Calculated properties

| formula | space group | observed | theory | shear modulus [GPa] | Young's modulus [GPa] |
|---|---|---|---|---|---|
| AgPS3 | C2/m | - | r2SCAN+rVV10 | 11 | 28 |
| ScNi4Au | No. 216 | - | r2SCAN | 85 | 219 |
| BiInO2 | P63/mmc | - | r2SCAN+rVV10 | 42 | 113 |
| Fe3Co | No. 123 | - | r2SCAN | 101 | 258 |
| Ac2MnO5 | No. 62 | - | r2SCAN+rVV10 | 77 | 194 |
| FeCo10B3 | No. 36 | - | r2SCAN | 90 | 239 |
| Mn5Co3 | Im-3m | - | r2SCAN | 102 | 249 |
| PbSn3Te4 | No. 221 | - | r2SCAN+rVV10 | 29.1 | 72 |
| epsilon-NbN | P63/mmc | NbN (hexagonal epsilon-NbN, P63/mmc): shear modulus 200.5 GPa (ceramic, 300 K, ultrasonic interferometry); NbN (ε, hexagonal, P63/mmc): Young's modulus 483.4 GPa | r2SCAN | 61 | 170 |
| HfMnGe | P-62m | - | r2SCAN | 83 | 203 |
| La2Au2Cd | No. 127 | - | r2SCAN | 21 | 58 |
| NiAs-type chromium antimonide | - | - | r2SCAN | 49 | 121 |
| Heusler Ni2MnSb | Fm-3m | - | r2SCAN | 29 | 82 |
| LaMn6Ge6 | Cmmm | - | r2SCAN | 55 | 131 |
| CaSO4·2H2O | No. 15 | shear modulus 15.7 GPa (gypsum, single crystal, 298 K) | r2SCAN+rVV10 | 19 | 51 |
| C4H2ON3ClF6 | No. 2 | - | r2SCAN+D4 | 5 | 13 |
| AgSn2Te3 | No. 164 | - | r2SCAN | 18 | 48 |
| CaGe2O5 | P-1 | - | r2SCAN | 65 | 167 |
| K4ZrTe4 | No. 137 | - | r2SCAN+rVV10 | 6 | 15 |
| Mn6Co5Ge | No. 65 | - | r2SCAN | 100 | 229 |
| Zn2V4O9 | No. 15 | - | r2SCAN+U | 50 | 130 |
| Nb5Se4 | No. 87 | - | r2SCAN | 55 | 143 |
| LaTh3N4 | No. 65 | - | r2SCAN+rVV10 | 88 | 226 |
| ScCl3 (scandium chloride) | No. 12 | - | r2SCAN+rVV10 | 9 | 24 |
| LaFe2Al2B | No. 123 | - | r2SCAN | 77.6 | 184 |
| PbP2S6 | R3 | - | r2SCAN+rVV10 | 14 | 35 |
| NaCl-type strontium telluride | - | - | r2SCAN | 22.5 | 55.6 |
| Th2Al2C3 | No. 58 | - | r2SCAN | 111 | 267 |
| Sb2Te2S | No. 166 | - | r2SCAN+rVV10 | 20 | 49 |
| scheelite hafnium germanate | - | - | r2SCAN | 104 | 272 |
| K2S | Fm-3m | - | r2SCAN+rVV10 | 10 | 25 |
| La4AsTe7 | No. 115 | - | r2SCAN+rVV10 | 32 | 81 |